Calculated properties

According to r²SCAN, BaTiF6 (space group R-3m) has a modulus of rigidity (Hill average) of 27.58 GPa, a Young's modulus E in the Hill approximation of 71.62 GPa, a second-order elastic constant C$_{11}$ of 107.4 GPa, a second-order elastic constant C$_{12}$ of 44.01 GPa and a second-order elastic constant C$_{13}$ of 27.29 GPa.

According to TASK, LiNCO (space group R3m, no. 160) has an orientationally averaged effective hole mass (harmonic average) of 2.318 mₑ.

According to PBEsol+D3(BJ), 3C-SiC (space group F-43m) (-3.6% biaxial strain in the (001) plane, other dimensions held) has an electron band mass of 0.27 mₑ. In the lab, unstrained SiC (3C, F-43m) shows an electron mass of 0.32 m_e (conductivity).

At the PBEsol level, half-Heusler ScNiSb (space group F$\bar{4}$3m, no. 216) (uniaxially strained by +2.4% along [001], zero transverse strain) shows a calculated band-gap energy of 0.2 eV. When unstrained ScNiSb (F-43m) is measured, the band gap is 0.38 eV (Arrhenius fit of resistivity).

At the PET-OMAD-S (machine-learned potential) level, α-lithium aluminium oxide (space group R$\bar{3}$m, no. 166) shows an isotropic average of the lattice thermal conductivity tensor at 300 K of 19.81 W/(m K), a κ$_{ph}$(300 K) perpendicular to the c axis of 25.54 W/(m K), a c-axis lattice thermal conductivity at 300 K of 8.347 W/(m K) and a κ$_{l}$,avg (300 K, no isotope scattering) of 20.39 W/(m K). Experiment gives LiAlO2 (P41212) a thermal conductivity of 13.5 W/(m K) (300 K, experimental value quoted from Ortiz et al.).

According to PBEsol, Ba$_{3}$Zn$_{2}$Cd (space group P$\bar{3}$m1, no. 164) has a calculated band-gap energy of 0.0 eV.

According to PET-OMat-S (machine-learned potential), D022 titanium trialuminide has a second-order elastic constant C$_{44}$ of 86.16 GPa, a Poisson's ratio ν$_{H}$ in the Hill approximation of 0.181, a longitudinal acoustic velocity (polycrystalline average) of 7.857 km s⁻¹, a speed of sound (shear waves, polycrystal) of 4.901 km s⁻¹ and a Debye temperature derived from elastic moduli of 640.2 K. Experiment gives TiAl3 (I4/mmm) a C44 of 92 GPa (tetragonal, single crystal), a Poisson's ratio of 0.18 and a Debye temperature of 681 K (single crystal, 295 K, from elastic constants, ultrasonic velocities).

At the PBEsol level, Mg$_{2}$Ni$_{3}$B (space group R$\bar{3}$m, no. 166) (lattice parameters set to Mg$_{2}$Ni$_{3}$P values) shows a calculated band-gap energy of 0.0 eV.